HSEsol predicts that monoclinic TlLi₃O₃ (P2₁/c, #14) has a formation energy per atom of -1.49 eV atom⁻¹.
DFT-r2SCAN predicts that hexagonal RhYB (P6₃/mmc, #194) has a cell volume per atom of 16.2 Å^3/atom.
DFT-HSE06 predicts that rhombohedral MgLi₇N₃ (R3̄m, #166) has a calculated lowest direct bandgap of 3.27 eV.
DFT-r2SCAN gives monoclinic Mg₂BN₂Br (C2/m, #12) a theoretical density of 2.67 g/cc, a formation energy with respect to competing phases of 70 meV/atom and a cohesion energy of 4.62 eV atom⁻¹. When Mg2BN2Br (monoclinic) is measured, the density is 3.004 g/cm³ (powder, X-ray density).
DFT-r2SCAN predicts that orthorhombic Al₃Na₅K₆H₁₈ (Cmmm, #65) has a net magnetic moment μ of 0.00 μB per atom.
DFT-PBE gives hexagonal Fe₆LuGe₆ (P6/mmm, #191) a formation energy per atom of -0.28 eV atom⁻¹.
r2SCANh gives orthorhombic Co₂SrBaO₅ (Pmmm, #47) a calculated lowest direct bandgap of 1.87 eV and a theoretical density of 5.95 g/cc.
r2SCANh predicts that rhombohedral SnSO₃ (R3̄, #148) has a net magnetic moment μ of 0.00 μB per atom.
DFT-r2SCAN predicts that tetragonal PbPd₂BaAs (I4/mmm, #139) has a formation energy per atom of -0.74 eV atom⁻¹.
DFT-PBE gives cubic tungsten trioxide a net magnetic moment μ of 0.00 μB per atom.
r2SCAN+rVV10 predicts that orthorhombic VCaF₇ (Imma, #74) has a net magnetic moment μ of 0.00 μB per atom.
DFT-r2SCAN predicts that Li3BiF6 (Cc) has a cell volume per atom of 10.3 Å^3/atom.
r2SCAN+rVV10 predicts that half-Heusler CdLiSb has a formation energy per atom of -0.45 eV atom⁻¹.
DFT-r2SCAN predicts that Ca2YN2 (Pmmn) has a formation energy per atom of -1.28 eV atom⁻¹.
DFT-r2SCAN predicts that TiFeBN (Cmcm) has a theoretical density of 6.07 g/cc, a formation energy with respect to competing phases of 80 meV/atom, a cohesion energy of 6.16 eV atom⁻¹ and a Fermi-level density of states of 0.19 per eV per atom.
DFT-r2SCAN gives monoclinic AlOHF₂ (C2/m, #12) a bulk modulus B0 of 61 GPa.
r2SCAN+U gives CaMn4O8 (C2/m) a theoretical density of 3.80 g/cc.
DFT-r2SCAN predicts that orthorhombic sodium nickel oxide (Pmmn, #59) has a cell volume per atom of 9.8 Å^3/atom. Experiment gives NaNiO2 (C2/m) a volume of 9.98 Å³/atom (diffraction).
DFT-HSE06 predicts that trigonal Li₃Br₂Cl (P3̄m1, #164) has a calculated energy band gap of 6.29 eV.
DFT-HSE06 gives Ba2TiPoO6 (Pmmn) a calculated energy band gap of 3.65 eV.
DFT-r2SCAN gives orthorhombic Si₃O₄F₄ (P2₁2₁2₁, #19) a cell volume per atom of 14.8 Å^3/atom.
r2SCAN+rVV10 predicts that BaAgP (P-6m2) has a cell volume per atom of 25.8 Å^3/atom. In the lab, BaAgP (P63/mmc) shows a volume of 25.76 Å³/atom (diffraction).
r2SCAN+U gives FeTiO3 (P-1) a calculated energy band gap of 1.99 eV.
DFT-HSE06 predicts that orthorhombic RuPdK₂O₆ (Imma, #74) has an Eg (HSE06) of 0.38 eV.